DFT results

r2SCAN run on BaHfSi3O9 [P-6c2] finished: theoretical band gap = 5.3 eV
PBEsol run on T′-lanthanum copper oxide [I4/mmm] finished: density = 6.851 g/cm³, mean distance to the nearest neighbour = 2.195 Å, lattice constant a = 3.964 Å, lattice constant c = 12.51 Å, mean distance from the Cu site to its 4 nearest neighbours = 1.982 Å; vs measured: a = 3.814, c = 13.15 Å (tetragonal, tetragonal approximation of orthorhombic structure); La2CuO4 (Cmce): density = 7.03 g/cm³ (single crystal, annealed in N2)
PBEsol run on PbTi2SnO6 [R32] finished: theoretical band gap = 1.0 eV
r2SCAN run on CrTaC2 [P4/mmm] finished: energy of formation = -0.4 eV/atom
r2SCAN run on rhombohedral trinickel disulphide, (0001) in-plane biaxial strain of +3% (remark: without LO-TO splitting) finished: top optical phonon = 326 cm-1; vs measured: unstrained Ni3S2 (R32): highest zone-centre phonon = 351 cm⁻¹ (Raman)
PBE run on In2GaAlO6 [P-6m2] finished: lowest optical phonon at the zone centre (negative if imaginary) = 85.35 cm⁻¹
PBE run on Zr3TiN4 [P4/mmm], +1.5% biaxial strain in the (001) plane, other dimensions held finished: density of states within about 0.2 eV of the Fermi level = 0.393 states/eV per atom, energy relative to the unstrained cell = 9.755 meV/atom, mean in-plane stress, positive in tension = 8.523 GPa
vdW-DF run on Ta [Fm-3m] finished: volume = 19 Å³/atom; vs measured: Ta (P-421m): volume = 18.44 Å³/atom (295 K, diffraction)
PET-OMat-S (machine-learned potential) run on MnP-type platinum monogermanide finished: lowest optical phonon at the zone centre (negative if imaginary) = 25.28 cm⁻¹
LDA run on trinickel boride [Pnma], at 6 GPa finished: density of states within about 0.4 eV of the Fermi level = 0.801 states/eV per atom
LDA run on AuCuIn [P63/mmc] (remark: doubtful: it includes the strain energy of another functional's geometry) finished: energy of formation = 0.0 eV/atom
r2SCAN run on MnZnC2O6 [R-3] finished: theoretical band gap = 3.2 eV
PBE run on iron diantimonide [Pnnm], at the lattice parameters of RuSb2 finished: density of states within about 0.2 eV of the Fermi level = 0.932 states/eV per atom, spin polarisation near the Fermi level = -65.24 %, largest spin moment on one atom = 1.005 μB
PBE run on SnSiC2 [P3m1] finished: energy of formation = 0.4 eV/atom
PBE run on Ge2PBr, free-standing 2D crystal, εxx = +2.4%, other strain components zero, x ∥ shortest lattice vector finished: mean distance to the nearest neighbour = 2.506 Å, height between the outermost atoms = 8.586 Å, shortest distance from P to its first shell of neighbours = 2.422 Å, longest distance from P to its first shell of neighbours = 2.489 Å
PBE run on marcasite ferrous disulfide [Pnnm], (001) in-plane biaxial strain of -1.5% finished: energy relative to the unstrained cell = 7.126 meV/atom, mean in-plane stress, positive in tension = -5.533 GPa